Computed values

When TiNbGeSi₃ (C2, monoclinic) is calculated with SevenNet-l3i5 (machine-learned potential) (remark: without LO-TO splitting), the highest phonon wavenumber at q = 0 (without LO–TO splitting) is 419 1/cm.

When CuRh₂O₄ (Fd3̄m, cubic) is calculated with r²SCAN+rVV10, the magnetic moment is 0.15 μB per atom.

We ran MS2 on a (112̄0)-oriented surface of GeSi₄C (P3m1, trigonal) (7.2 Å film) and found that its electronic density of states near the Fermi level (within about 0.2 eV) is 0.176 states/eV per atom.

We ran PBE0@PBE on a 2D form of In₂Ga₄SeS₅ (Cm, monoclinic) (2 layers) (remark: doubtful) and found that its ionization potential is 6.60 eV.

When a (001)-oriented surface of orthorhombic barium metagermanate (19.3 Å film) is calculated with DFT (r2SCAN), the electron affinity (EA) is 1.40 eV.

We ran DFT-PBEsol on a (100)-oriented surface of Cs₄PF (Pmn2₁, orthorhombic) (5.7 Å film) and found that its surface energy per unit area is 0.13 J m-2.

We ran DFT (r2SCAN) on a Ca dopant on a Li site in LiC (Immm, orthorhombic) (under -1% of biaxial strain in the (001) plane, 1 in 32) and found that its theoretical widest band gap in the vicinity of the Fermi level is 3.378 eV and its theoretical gap between the highest occupied and lowest unoccupied levels is 0.000 eV.

When a (001)-oriented surface of AgFeAs (P4/nmm, tetragonal) (6.1 Å film) is calculated with DFT (LDA) (remark: doubtful), the electronic density of states near the Fermi level (within about 0.2 eV) is 0.528 states/eV per atom.

When a (100)-oriented surface of TiPtSi₂ (Pmn2₁, orthorhombic) (7.1 Å film) is calculated with DFT (LDA), the electronic density of states near the Fermi level (within about 0.2 eV) is 0.638 states/eV per atom.

When 3R-copper indium oxide is calculated with MACE-MPA-0 (machine-learned potential), the cell volume per atom is 14.4 Å^3/atom. Measurements on it find a volume of 13.60 Å³/atom (diffraction).

When the (11-20) surface of In2GaAlN4 (P3m1) (5.1 Å film) is calculated with DFT-PBE, the electron affinity (EA) is 4.59 eV.

We ran DFT-PBEsol on a (100) film of FeCo2Ni2 (about 11 Å thick (on the ordered crystal's own axes), with Pt for the outermost Co) and found that its electron work function is 5.35 eV.